Calculated properties

According to DFT (LDA), hcp Co [P63/mmc] (+4.5% shear strain between [1-100] and [0001]) has a D(E) averaged from about 0.2 eV below to about 0.2 eV above E_F of 0.831 states/eV per atom, a Fermi-surface average of v_F of 3.584 10⁵ m/s, a near-E_F spin polarization of -64.06 %, a highest spin magnetic moment among all atomic sites of 1.606 μB, an E_strain of 7.654 meV per atom and a shear stress component of 5.255 GPa. Measurements on unstrained Co (P63/mmc) find an ordered moment of 1.72 μB (for Co, 0 K, neutron diffraction).

At the rev-vdW-DF2 level, CaAg2SiS3Se [P1] (remark: doubtful: it includes the strain energy of another functional's geometry) shows an E_f of -0.85 eV per atom.

At the PBEsol+DMFT level, Mg5Ni [P4/mmm] shows a largest persistent d-electron local moment in the paramagnet of 0.045 μB, a largest instantaneous d-shell magnetic moment of 0.810 μB and a quasiparticle mass renormalization of 1.063.

According to OFR2, TiRu2Ge [Fm-3m] (+5.4% [110]/[001] shear strain) has a D(E) averaged from about 0.2 eV below to about 0.2 eV above E_F of 0.064 states/eV per atom, an E_strain of 15.64 meV per atom and a shear stress component of 6.723 GPa.

At the DFT-HSE06 level, TiPdGe [P-62m] shows a mean atomic volume of 15.4 A^3/atom. When it is measured, the volume is 15.52 Å³/atom (293 K, diffraction).

At the MACE-MPA-0 (machine-learned potential) level, B2S3 (boron trisulfide) [Cmc2_1] shows an E_f of -0.33 eV per atom. Experiment gives B2S3 (phase not stated) a formation enthalpy of -57 kcal/mol (298 K).

At the DFT-HSE06 level, BaCuSn [P4/nmm] (with the lattice vectors of CaCuSn) shows a theoretical band gap of 0.00 eV.

At the DFT-HSE06 level, AgBTe2 [C2/m] shows a theoretical band gap of 0.00 eV.

At the DFT-HSE06 level, In2Al2AsSb3 [Pmm2] shows a theoretical band gap of 0.98 eV.

According to PET-MAD-S 1.6 (machine-learned potential), Hg3Zn5S7Se [P3m1] has an elastic stiffness c44 of 18.83 GPa, a Poisson's ratio (Voigt–Reuss–Hill average) of 0.342, an aggregate compressional wave velocity V_P of 4.060 km s⁻¹, an isotropic aggregate V_S of 1.992 km s⁻¹ and a θ_D from elastic constants of 236.7 K.

According to DFT-PBEsol, Nb2ReZn [P4/mmm] (remark: without LO-TO splitting) has a maximum zone-center phonon frequency (no LO-TO splitting) of 234 1/cm.

At the optB88-vdW level, Hf2ZrSe4Te2 [P3m1] shows a D(E) averaged from about 0.2 eV below to about 0.2 eV above E_F of 0.214 states/eV per atom.